Within r²SCANh, monoclinic ZnWO4 (zinc tungsten oxide) in P2/c, no. 13 is found to have a net magnetization of 0.00 μ_B/atom.
When Bi2S3 (Pnma) is measured, the Young's modulus is 41.5 GPa. bismuthinite (bismuth trisulfide) was studied in r²SCAN+rVV10, where its G-modulus equals 19 GPa and its Young's modulus E equals 49 GPa.
orthorhombic GaHg2ITe3 in Pmn2_1, no. 31 was studied in r²SCAN+rVV10, where its calculated smallest valence-to-conduction band separation at the same k-point equals 1.31 eV.
LiCu2TaS4 in P-42m was studied in HSE06 hybrid DFT, where its calculated smallest valence-to-conduction band separation at the same k-point equals 3.28 eV, its theoretical density equals 3.89 g/cc and its ΔE vs. competing phases equals 6 meV/atom.
tetragonal La2N11Si6Y in P4bm, no. 100 was studied in first-order quasi-harmonic phonons in HSE06 (with r²SCAN's k-mesh correction), where its HSE06 equilibrium volume at room temperature with phonon contributions equals 12.36 Å³/atom and its fraction of the positive contribution to thermal expansion canceled by modes with negative Grüneisen parameters at room temperature (HSE06) equals 4 %.
tetragonal KGaTe2 (potassium gallium telluride) in I4/mcm, no. 140 was studied in r²SCAN+rVV10, where its theoretical density equals 4.81 g/cc and its cohesive energy per atom equals 3.08 eV atom⁻¹.
Within r2SCAN meta-GGA, triclinic Sc12Ti5N18 (scandium titanium nitride) in P-1, no. 2 is found to have a G-modulus of 165 GPa and a Young's modulus E of 395 GPa.
orthorhombic Ca2F2NbO4Ta in Pma2, no. 28 was studied in r2SCAN meta-GGA, where its G-modulus equals 73 GPa and its Young's modulus E equals 187 GPa.